First-principles data

HSE12s predicts that Pt2Tl3 in P-3m1, #164 (remark: without LO-TO splitting) has a top zone-centre optical mode of 146 cm-1.

LDA predicts that WSI4 in P-1, #2 has a cell volume per atom of 30.8 A^3/atom.

r²SCAN0 predicts that In3Ga3PAs5 in R3, #146 has a calculated electronic band gap of 1.41 eV.

GGA-PBEsol gives FeAu in R-3m, #166 (AFM stacking of FM (10-11) layers) a density of states within about 0.4 eV of the Fermi energy of 1.223 states/eV per atom, a maximum local spin moment of 2.745 μB and an energy relative to the ferromagnetically initialized state of 138.5 meV per Fe atom. When FeAu (P4/mmm) is measured, the ordered moment is 2.5 μB (film, for Fe).